{"formula": "trigonal TaPt₂SSe₅", "sg": "#156", "xc": "DFT-PBEsol", "remark": "doubtful: it includes the strain energy of another functional's geometry", "formation enthalpy [eV per atom]": -0.49}
{"formula": "triclinic Sr₂BiSbO₂S₃", "sg": "#2", "case": "ordered, space group P-1, 80% unlike pairs", "xc": "MACE-MPA-0 (machine-learned potential)", "polycrystalline shear wave velocity [km/s]": 1.643, "elastic-constant Debye temperature TD [K]": 193.3}
{"formula": "VSnNbS6", "sg": "Cm", "xc": "r2SCAN+D3(BJ)", "mean Nb-site bond distance (CN = 6) [Å]": 2.473}
{"formula": "AgAl", "sg": "Cmcm", "xc": "SG4", "cell volume per atom [Å3/atom]": 16.5, "experiment": "AgAl (R-3m): volume 17.18 Å³/atom (diffraction)"}